Calculated properties

Co3S4 (Fd-3m); LDA; average volume per atom: 13.5 Å³ per atom [expt.: volume 14.91 Å³/atom (diffraction)]